Simulation summary

TlSbS2 (C2/c); r²SCAN+rVV10; static dielectric constant: 63.8 [observed: TlSbS2 (P-1): static permittivity 11.891 (300 K)]
CsBO2 (#36); DFT-r2SCAN; static dielectric constant: 6.5
VReO6 (#1); DFT-r2SCAN; static dielectric constant: 74.5
Li5Ca4MgAs5 (R3m); r²SCAN+rVV10; static dielectric constant: 19.1
Na2Ba2UO2S4 (P-1); DFT-r2SCAN; static dielectric constant: 12.8
LiGeBO4 (#173); r²SCAN+rVV10; static dielectric constant: 4.6 [observed: LiGeBO4 (I-4): static permittivity 6.28 (polycrystal, 97% dense, Hakki-Coleman microwave resonator)]
SrC4O4 (#140); DFT-r2SCAN; static dielectric constant: 7.2
TlLuZrF10 (P21); DFT-r2SCAN; static dielectric constant: 6.8
Li2ZnBr4 (#31); r²SCAN+rVV10; static dielectric constant: 4.8
Cd3I4Br2 (#59); r²SCAN+rVV10; static dielectric constant: 9.9
ScSbO4 (#65); DFT-r2SCAN; static dielectric constant: 13.5
LiRaF3 (#221); DFT-r2SCAN; static dielectric constant: 13.0
Ga4GeS4 (#82); r²SCAN+rVV10; static dielectric constant: 10.3
K2AuSb (#63); r²SCAN+rVV10; static dielectric constant: 11.7
Rb2CuRhBr6 (#148); r²SCAN+rVV10; static dielectric constant: 13.2
BaSnP2Se6 (#4); r²SCAN+rVV10; static dielectric constant: 17.8
Cs3AsO4 (#62); r²SCAN+rVV10; static dielectric constant: 7.7
Li4(CN2)F2 (#12); DFT-HSE06; static dielectric constant: 5.6
KTa(BO3)2 (#148); DFT-HSE06; static dielectric constant: 10.0
Y2TeF4 (R-3m); DFT-r2SCAN; static dielectric constant: 16.8
Cs2KGaF6 (#225); DFT-r2SCAN; static dielectric constant: 6.7
needle-like SrHfSe3 (#62); r²SCAN+rVV10; static dielectric constant: 22.3
Mg(SCN)2 (C2/m); DFT (LDA); static dielectric constant: 6.3
Tl2P2S6 (#71); r²SCAN+rVV10; static dielectric constant: 16.8